Calculated properties

crystal	symmetry	system	theory	remark	result	observed
A-type Y2O3	P-3m1	-1.2% uniaxial strain along [1-100]	hybrid DFT (HSE06)	-	calculated direct gap Eg,dir 6.080 eV; hole effective mass (harmonic mean over directions) 0.894 m₀; strain energy 0.542 meV/atom; uniaxial stress (tension positive) -1.048 GPa	unstrained Y2O3 (Ia-3): band gap 5.6 eV (approximate value)
Ag2GeTe3	Cmc21	-4.5% (100) biaxial strain	hybrid DFT (HSE06)	-	calculated direct gap Eg,dir 0.807 eV; strain energy 25.85 meV/atom; average in-plane normal stress (+ tensile, − compressive) -2.630 GPa	-
rock-salt magnesium monosulfide	-	-	DD-r²SCANH	-	calculated direct gap Eg,dir 5.822 eV	-
Al8N2AsP3Sb2	C2	with the lattice vectors of Ga8N2AsP3Sb2	DFT-LDA	-	calculated direct gap Eg,dir 0.916 eV	-
W2MoS5Te	P3m1	-	HSE06+D3(BJ)	-	calculated direct gap Eg,dir 1.306 eV; hole effective mass (harmonic mean over directions) 0.926 m₀	-
C6H5NO2	P-1	at 1 GPa	r²SCAN+D3(BJ)	doubtful: two programs disagree under rVV10	calculated direct gap Eg,dir 3.459 eV	-
ytterbium oxide chloride	R-3m	under uniaxial strain of -2% in the [11-20] direction	r²SCAN+D3(BJ)	4f levels left out	calculated direct gap Eg,dir 5.584 eV	-
Rb2LiAuH6	I4/mmm	under uniaxial strain of +1% in the [100] direction	RS-DDH	-	calculated direct gap Eg,dir 4.704 eV	-
Ca2AlNbO6	Fm-3m	with the lattice vectors of Sr2AlNbO6	BEEF-vdW	-	calculated direct gap Eg,dir 2.957 eV	-
C3H6N8	P-1	-	DSH	-	calculated direct gap Eg,dir 7.038 eV	-
lithium silicofluoride	P321	-	GW (G₀W₀@r²SCAN)	-	calculated direct gap Eg,dir 13.47 eV	-
rock-salt sodium fluoride	-	-	GW (G₀W₀@LDA)	-	calculated direct gap Eg,dir 11.10 eV	band gap 11.5 eV